Computed values

## FeHO4P in #4
r2SCAN+U results
maximum magnetic moment on an individual atom: 3.44 μ_B
saturation magnetisation μ_0M_s: 0.00 T
energy gain of the FM state over the most stable alternative spin configuration: -9 meV per magnetic atom

## rock-salt EuTe in #225
r2SCAN meta-GGA results
maximum magnetic moment on an individual atom: 6.90 μ_B
saturation magnetisation μ_0M_s: 1.16 T
magnitude of the spin polarization at the Fermi level: 100 %
energy gain of the FM state over the most stable alternative spin configuration: 8 meV per magnetic atom
measured: ordered moment 6.94 μB (NaCl type, for Eu, extrapolated to 0 K)

## Cr2CuS4 in #227
GGA-PBE results
maximum magnetic moment on an individual atom: 2.51 μ_B
saturation magnetisation μ_0M_s: 0.49 T
magnitude of the spin polarization at the Fermi level: 79 %
energy gain of the FM state over the most stable alternative spin configuration: 52 meV per magnetic atom
measured: saturation moment per atom 0.654 μB (spinel, 4 K)

## BaSrCrRuO6 in F-43m
r2SCAN meta-GGA results
maximum magnetic moment on an individual atom: 2.19 μ_B
saturation magnetisation μ_0M_s: 0.00 T
energy gain of the FM state over the most stable alternative spin configuration: -304 meV per magnetic atom

## BaIr in #123
r2SCAN meta-GGA results
remark: the magnetic order is undecided
maximum magnetic moment on an individual atom: 0.59 μ_B
saturation magnetisation μ_0M_s: 0.12 T
magnitude of the spin polarization at the Fermi level: 66 %
energy gain of the FM state over the most stable alternative spin configuration: 2.5 meV per magnetic atom

## MgMnFe2As2 in P4mm
r2SCAN meta-GGA results
maximum magnetic moment on an individual atom: 4.09 μ_B
saturation magnetisation μ_0M_s: 0.13 T
magnitude of the spin polarization at the Fermi level: 62 %
energy gain of the FM state over the most stable alternative spin configuration: -122 meV per magnetic atom

## Fe4Rh3Pd in Im-3m
r2SCAN meta-GGA results
maximum magnetic moment on an individual atom: 3.38 μ_B
saturation magnetisation μ_0M_s: 1.76 T
magnitude of the spin polarization at the Fermi level: 82 %
energy gain of the FM state over the most stable alternative spin configuration: 21 meV per magnetic atom

## U5Ga3N in P63/mcm
r2SCAN meta-GGA results
maximum magnetic moment on an individual atom: 2.31 μ_B
saturation magnetisation μ_0M_s: 0.19 T
magnitude of the spin polarization at the Fermi level: 35 %
energy gain of the FM state over the most stable alternative spin configuration: -17 meV per magnetic atom

## Fe7Ir in #229
r2SCAN meta-GGA results
maximum magnetic moment on an individual atom: 2.92 μ_B
saturation magnetisation μ_0M_s: 2.38 T
magnitude of the spin polarization at the Fermi level: 66 %
energy gain of the FM state over the most stable alternative spin configuration: 177 meV per magnetic atom

## GdH4Rh3 in #223
r2SCAN meta-GGA results
maximum magnetic moment on an individual atom: 6.88 μ_B
saturation magnetisation μ_0M_s: 1.06 T
magnitude of the spin polarization at the Fermi level: 11 %
energy gain of the FM state over the most stable alternative spin configuration: 1 meV per magnetic atom

## polar LiO3Os
GGA-PBE results
maximum magnetic moment on an individual atom: 0.72 μ_B
saturation magnetisation μ_0M_s: 0.00 T
magnitude of the spin polarization at the Fermi level: 0.0 %
energy gain of the FM state over the most stable alternative spin configuration: -41 meV per magnetic atom

## F3Ni in #88
r2SCAN+U results
maximum magnetic moment on an individual atom: 0.99 μ_B
saturation magnetisation μ_0M_s: 0.19 T
energy gain of the FM state over the most stable alternative spin configuration: 18 meV per magnetic atom

## BaPdRuO5 in Cmcm
r2SCAN meta-GGA results
maximum magnetic moment on an individual atom: 0.91 μ_B
saturation magnetisation μ_0M_s: 0.00 T
magnitude of the spin polarization at the Fermi level: 0.0 %
energy gain of the FM state over the most stable alternative spin configuration: -74.8 meV per magnetic atom

## F6KPd2Rb in #51
r2SCAN meta-GGA results
maximum magnetic moment on an individual atom: 1.21 μ_B
saturation magnetisation μ_0M_s: 0.00 T
energy gain of the FM state over the most stable alternative spin configuration: -377 meV per magnetic atom

## Rh2InPb in Fm-3m
r2SCAN meta-GGA results
maximum magnetic moment on an individual atom: 0.32 μ_B
saturation magnetisation μ_0M_s: 0.11 T
magnitude of the spin polarization at the Fermi level: 20 %
energy gain of the FM state over the most stable alternative spin configuration: 6 meV per magnetic atom

## Br3Cl2Rb3V in #193
r2SCAN+U results
maximum magnetic moment on an individual atom: 2.61 μ_B
saturation magnetisation μ_0M_s: 0.00 T
energy gain of the FM state over the most stable alternative spin configuration: -16 meV per magnetic atom

## Li2Ni7Si3 in #139
r2SCAN meta-GGA results
maximum magnetic moment on an individual atom: 0.12 μ_B
saturation magnetisation μ_0M_s: 0.06 T
magnitude of the spin polarization at the Fermi level: 8 %
energy gain of the FM state over the most stable alternative spin configuration: 1 meV per magnetic atom

## Co3Ni2Rh in #189
r2SCAN meta-GGA results
maximum magnetic moment on an individual atom: 2.02 μ_B
saturation magnetisation μ_0M_s: 1.38 T
magnitude of the spin polarization at the Fermi level: 39 %
energy gain of the FM state over the most stable alternative spin configuration: 475 meV per magnetic atom

## GdMnSi in #129
GGA-PBE results
maximum magnetic moment on an individual atom: 7.09 μ_B
saturation magnetisation μ_0M_s: 1.11 T
magnitude of the spin polarization at the Fermi level: 43 %
energy gain of the FM state over the most stable alternative spin configuration: -10 meV per magnetic atom
measured: saturation moment per atom 1.667 μB (magnetisation)

## Cr2F6K in #2
r2SCAN+U results
maximum magnetic moment on an individual atom: 3.12 μ_B
saturation magnetisation μ_0M_s: 0.00 T
energy gain of the FM state over the most stable alternative spin configuration: -2 meV per magnetic atom

## MnNiO4V in #74
r2SCAN meta-GGA results
maximum magnetic moment on an individual atom: 3.82 μ_B
saturation magnetisation μ_0M_s: 0.63 T
energy gain of the FM state over the most stable alternative spin configuration: -19.7 meV per magnetic atom

## AsGdPd in #186
r2SCAN meta-GGA results
maximum magnetic moment on an individual atom: 7.03 μ_B
saturation magnetisation μ_0M_s: 1.34 T
magnitude of the spin polarization at the Fermi level: 77 %
energy gain of the FM state over the most stable alternative spin configuration: 0.0 meV per magnetic atom

## BaCe2S5Zn in #140
r2SCAN meta-GGA results
remark: the magnetic order is undecided
maximum magnetic moment on an individual atom: 0.98 μ_B
saturation magnetisation μ_0M_s: 0.11 T
energy gain of the FM state over the most stable alternative spin configuration: 1 meV per magnetic atom

## FeOF in Pmn21
GGA-PBE results
maximum magnetic moment on an individual atom: 3.79 μ_B
saturation magnetisation μ_0M_s: 1.66 T
measured: FeOF (tetragonal, P42/mnm): ordered moment 4.8 μB (for Fe, neutron diffraction)

## CoO6SnW in #102
r2SCAN+U results
maximum magnetic moment on an individual atom: 2.61 μ_B
saturation magnetisation μ_0M_s: 0.00 T
energy gain of the FM state over the most stable alternative spin configuration: -2 meV per magnetic atom

## Co3S4 in P-3m1
r2SCAN meta-GGA results
maximum magnetic moment on an individual atom: 1.59 μ_B
saturation magnetisation μ_0M_s: 0.33 T
magnitude of the spin polarization at the Fermi level: 81 %
energy gain of the FM state over the most stable alternative spin configuration: 18 meV per magnetic atom

## GaMnN3Si in #9
r2SCAN meta-GGA results
remark: the magnetic order is undecided
maximum magnetic moment on an individual atom: 3.83 μ_B
saturation magnetisation μ_0M_s: 0.00 T
energy gain of the FM state over the most stable alternative spin configuration: -159.7 meV per magnetic atom

## LiMnO4V in #63
r2SCAN meta-GGA results
maximum magnetic moment on an individual atom: 4.07 μ_B
saturation magnetisation μ_0M_s: 0.00 T
energy gain of the FM state over the most stable alternative spin configuration: -17 meV per magnetic atom

## Sr2VO3Cl in P4/nmm
r2SCAN+rVV10 results
maximum magnetic moment on an individual atom: 1.45 μ_B
saturation magnetisation μ_0M_s: 0.00 T
magnitude of the spin polarization at the Fermi level: 0.0 %
energy gain of the FM state over the most stable alternative spin configuration: -1 meV per magnetic atom

## K2NiCr9S16 in P-1
r2SCAN meta-GGA results
remark: the magnetic order is undecided
maximum magnetic moment on an individual atom: 2.75 μ_B
saturation magnetisation μ_0M_s: 0.23 T
energy gain of the FM state over the most stable alternative spin configuration: -13 meV per magnetic atom

## NaMn6Ge6 in P6/mmm
r2SCAN meta-GGA results
remark: the magnetic order is undecided
maximum magnetic moment on an individual atom: 2.66 μ_B
saturation magnetisation μ_0M_s: 0.00 T
magnitude of the spin polarization at the Fermi level: 0.0 %
energy gain of the FM state over the most stable alternative spin configuration: -2 meV per magnetic atom

## quadruple perovskite CeCu3Fe4O12 in #204
r2SCAN+U results
maximum magnetic moment on an individual atom: 3.89 μ_B
saturation magnetisation μ_0M_s: 0.00 T
magnitude of the spin polarization at the Fermi level: 0.0 %
energy gain of the FM state over the most stable alternative spin configuration: -121 meV per magnetic atom